Within r²SCAN+rVV10, PbICl (lead chloroiodide) (P4/nmm) (remark: without LO-TO splitting) is found to have a maximum zone-center phonon frequency (no LO-TO splitting) of 217 cm^-1.
Within r2SCAN, La2GeF2 (P-3m1) (remark: without LO-TO splitting) is found to have a maximum zone-center phonon frequency (no LO-TO splitting) of 264 cm^-1.
PbSnTe2 (R-3m) was studied in r²SCAN+rVV10 (remark: without LO-TO splitting), where its maximum zone-center phonon frequency (no LO-TO splitting) equals 111 cm^-1. Experiment gives Pb0.5Sn0.5Te (alloy, cubic rocksalt, Fm-3m) a highest zone-centre phonon of 41.13 cm⁻¹ (300 K, inelastic neutron scattering).
Within PBEsol, diboron trioxide-II (remark: without LO-TO splitting) is found to have a maximum zone-center phonon frequency (no LO-TO splitting) of 1241 cm^-1.
Within r²SCAN+D4, TeO2 (tellurium(IV) oxide) (P212121) (remark: without LO-TO splitting) is found to have a maximum zone-center phonon frequency (no LO-TO splitting) of 814 cm^-1. Experimentally, TeO2 (P41212) has a highest zone-centre phonon of 786 cm⁻¹ (at 85 K, by Raman scattering, on a single crystal).
CuGaI4 (I-4) was studied in r²SCAN+rVV10 (remark: without LO-TO splitting), where its maximum zone-center phonon frequency (no LO-TO splitting) equals 213 cm^-1.
Within r2SCAN, LiAsF6 (R-3) (remark: without LO-TO splitting) is found to have a maximum zone-center phonon frequency (no LO-TO splitting) of 685 cm^-1. Measurements on LiAsF6 (R-3) find a highest zone-centre phonon of 712 cm⁻¹ (powder, infrared absorption).
Within r²SCAN+rVV10, CdSbS3 (P-1) (remark: without LO-TO splitting) is found to have a maximum zone-center phonon frequency (no LO-TO splitting) of 479 cm^-1.
NaLiZrF6 (P-31m) was studied in r2SCAN (remark: without LO-TO splitting), where its maximum zone-center phonon frequency (no LO-TO splitting) equals 613 cm^-1.
Within r²SCAN+rVV10, TlOCN (Ima2) (remark: without LO-TO splitting) is found to have a maximum zone-center phonon frequency (no LO-TO splitting) of 2164 cm^-1.
Within r²SCAN+rVV10, K2S2 (dipotassium disulfide) (P-62m) (remark: without LO-TO splitting) is found to have a maximum zone-center phonon frequency (no LO-TO splitting) of 483 cm^-1.
Within r2SCAN, CsLaW2O8 (cesium lanthanum double tungstate) (P4/nnc) (remark: without LO-TO splitting) is found to have a maximum zone-center phonon frequency (no LO-TO splitting) of 963 cm^-1.